Computed values

Ti2GaN (titanium gallium nitride) (#160); r²SCAN; atomic volume: 12.9 Å3/atom
S4Se2Ti2Zr (#156), +1% (0001) biaxial strain, out-of-plane dimension fixed; rVV10; electronic density of states near the Fermi level (within about 0.2 eV): 0.207 states/eV per atom; energy relative to the unstrained structure: 1.855 meV atom⁻¹; average in-plane stress (σxx + σyy)/2 (tensile > 0): 1.376 GPa
ZrGe (Cmcm), on the lattice of ZrSi; LDA (remark: without LO-TO splitting); highest phonon wavenumber at q = 0 (without LO–TO splitting): 288 cm-1
wurtz-stannite Cu2MgSe4Si, -1.2% axial strain in the [010] direction; MACE-MPA-0 (machine-learned potential); atomic volume: 22.5 Å3/atom; vs experiment: unstrained Cu2MgSe4Si (Pmn21): volume = 21.98 Å³/atom (293 K, diffraction)
MgAgInSn (Cm); PBEsol+D3; electronic density of states near the Fermi level (within about 0.2 eV): 0.350 states/eV per atom; ⟨vF⟩: 6.557 10⁵ m/s
HfTiPtSe6 (hafnium titanium platinum selenide) (#156); r²SCAN+D3(BJ); lowest optical-branch frequency at the BZ center (negative for an imaginary mode): 20.05 cm-1
MgTi4InN2 (magnesium titanium indium nitride) (#187); r²SCAN; atomic volume: 14.5 Å3/atom
AsNbP (#12), [001]–[010] shear strain: +2.4%; N12; lowest optical-branch frequency at the BZ center (negative for an imaginary mode): 146.1 cm-1
ordered Pb2CdS1.5Se1.5 (#12); HSE; mean distance between the cadmium site and the 6 closest atoms: 2.860 Å
intermetallic Li3Ga (#225); GGA-PBEsol; lowest optical-branch frequency at the BZ center (negative for an imaginary mode): 207.1 cm-1
Ce2O2Se (P-3m1); GGA-PBEsol; E_f: -2.97 eV per atom
FrK2F3 (francium potassium fluoride) (#164), +1.2% axial strain in the [0001] direction; GGA-PBEsol; static relative permittivity: 8.3
ordered Mg0.5Zn0.5Se (#166), ε_biax = +2% in the (0001) plane; r²SCAN; energy relative to the unstrained structure: 7.172 meV atom⁻¹; average in-plane stress (σxx + σyy)/2 (tensile > 0): 2.919 GPa
C3N3Nb5Ta (#156); HSE; electronic density of states near the Fermi level (within about 0.4 eV): 0.328 states/eV per atom
YGa2 (P6/mmm); PET-OMAD-S (machine-learned potential); atomic volume: 20.2 Å3/atom; vs experiment: volume = 21.10 Å³/atom (diffraction)
intermetallic RhNi2Al3 (#123); GGA-PBEsol; intrinsic resistivity at 300 K: 8.4 μΩ-cm